Calculations on RuPt3 [P4/mmm] with LDA yield a volume of 14.3 Å³ per atom. Calculations on WC-type HfS [P-6m2] (biaxial ε∥ = +2.4%, (11-20) plane) with GGA-PBEsol yield a volume of 17.1 Å³ per atom. Calculations on 1T-TaS2 with r2SCAN+D3(BJ) yield a volume of 19.3 Å³ per atom. Experiment gives TaS2 (Fmm2) a volume of 35.06 Å³/atom (diffraction). With mBEEF, we obtain for Be2 Br6 Cs1 K1 [Cm] (biaxial ε∥ = +0.75%, (100) plane) a volume of 34.1 Å³ per atom. Calculations on chalcopyrite CdGeP2 (biaxial ε∥ = +1%, (001) plane) with SCAN+rVV10 yield a volume of 22.4 Å³ per atom. In the lab, unstrained CdGeP2 (I-42d) shows a volume of 22.15 Å³/atom (diffraction). With r²SCAN, we obtain for C4 K1 N4 Na3 [Pm] a volume of 29.1 Å³ per atom. Calculations on Al2 Ga3 N3 P2 [R3m] with r²SCAN yield a volume of 14.4 Å³ per atom. Calculations on Al1 As2 B2 P1 [Imm2] (at 10 GPa) with GGA-PBEsol yield a volume of 14.6 Å³ per atom.